Computed values

Na₂Tl₄C₃O₉ [Cm]; r²SCAN; formation energy -1.4 eV/atom
CaSrSb₄ [Pm]; r²SCAN; formation energy -0.8 eV/atom
BaSiF₆ [R-3m]; r²SCAN+rVV10; formation energy -3.9 eV/atom; vs observed: formation enthalpy -2952 kJ/mol (standard-value table reproduced from Lange's Handbook)
CrLa₂N₄ [P2₁/m]; r²SCAN+rVV10; formation energy -1.3 eV/atom
TlNaS₂ [Fdd2]; r²SCAN; formation energy -0.7 eV/atom
GaBe₃Ti₂ [R-3m], spin-paired calculation; r²SCAN; formation energy -0.3 eV/atom
MoLiP₂O₇ [P1]; r²SCAN+U; formation energy -2.4 eV/atom
Ag3Ta5S12 [Cm]; r²SCAN; formation energy -0.9 eV/atom
Al₄MoErGe₂ [R-3m]; r²SCAN; formation energy -0.2 eV/atom
LaNa₃S₃ [Pm-3m]; r²SCAN+rVV10; formation energy -1.7 eV/atom
NiSc₂P₂ [P6₃/mmc]; r²SCAN; formation energy -1.4 eV/atom
MgCN₃H₃ [P6₃/m]; r²SCAN; formation energy -0.5 eV/atom
Be₂MgH₆ [Ibam]; r²SCAN; formation energy -0.1 eV/atom
La2Mg3Bi4 [P-3m1]; PBE; formation energy -0.6 eV/atom
Au₄PdCs₄ [I4/mmm]; PBE; formation energy -0.2 eV/atom
BeThSi [P6₃/mmc]; PBE; formation energy -0.7 eV/atom
KF₂ [I4/mmm]; r²SCAN; formation energy -2.0 eV/atom
NH₄IO₃ [R3m]; r²SCAN+D4; formation energy -0.5 eV/atom; vs observed: NH4IO3 (Pna21): formation enthalpy -385.8 kJ/mol (298 K)
Mn₂LiGe [F-43m]; PBE; formation energy -0.1 eV/atom
RuNaO₃ [Cmcm]; r²SCAN; formation energy -1.4 eV/atom
Mo₂O₃ [Fddd]; r²SCAN+U; formation energy -1.8 eV/atom
HgMgSiS₄ [I-4]; r²SCAN+rVV10; formation energy -0.9 eV/atom
FeY₂Rb₂O₅ [P1]; r²SCAN+U; formation energy -2.7 eV/atom
Zn₂BPS₆ [C2]; HSEsol; formation energy -0.6 eV/atom
half-Heusler SnRhNb; r²SCAN; formation energy -0.6 eV/atom
Ba₃Sn₂O₈H₂ [P1]; r²SCAN+rVV10; formation energy -2.3 eV/atom
ZrYLiO₄ [Pmc2₁]; r²SCAN; formation energy -3.3 eV/atom
Ta₂YB₂C [I4/mmm]; r²SCAN; formation energy -0.3 eV/atom
Li2Cu [Ibam]; r²SCAN+rVV10; formation energy 0.0 eV/atom
CsIn3Te5 [Cm]; r²SCAN+rVV10; formation energy -0.6 eV/atom
AuLi₃S₂ [Ibam]; r²SCAN+rVV10; formation energy -1.2 eV/atom
TaSb₂ [C2/m]; PBE; formation energy -0.1 eV/atom